formula & space group & case & theory & calculated band gap [eV] & measured \\
\hline
SrNi3Ge2 & P63/mmc & (10-10) surface, 6.9 Å film & HISS & 0.00 & - \\
TiAuAl & - & (11-20)-oriented film, approx. thickness 11 Å, Ga instead of the outermost Al & PBEsol & 0.00 & - \\
Ti2PtAgAl2 & P-6m2 & (11-20) surface, 8.8 Å film & MVS & 0.00 & - \\
NiPtO₄ & P2/m & - & HSE06 & 1.63 & - \\
Al3GaO4 & C2 & - & r²SCAN0 & 3.99 & - \\
Cs2AsP2 & C2/m & - & PBE0 & 1.98 & - \\
cubic strontium stannate & - & - & DD-r²SCANH & 4.30 & SrSnO3 (Pnma): band gap = 3.93 eV \\
HfCoSi₂(001) surface & Cmcm & 13.6 Å thin film & HSE06 & 0.00 & - \\
Ti₃MoC₄(100) surface & I4/mmm & 4.3 Å thin film & r²SCAN & 0.00 & - \\
Ti₂Ni(110) surface & Cmcm & 8.5 Å thin film & HSE06 & 0.00 & - \\
CaAlSi & I41md & (110) surface, 13.4 Å film & HSE06 & 0.00 & bulk CaAlSi (P-6m2): band gap = 0 eV (a metal, no gap) \\
Ba₂Nb₂O₇(110) surface & C2/m & 12.4 Å thin film & PBEsol & 4.13 & - \\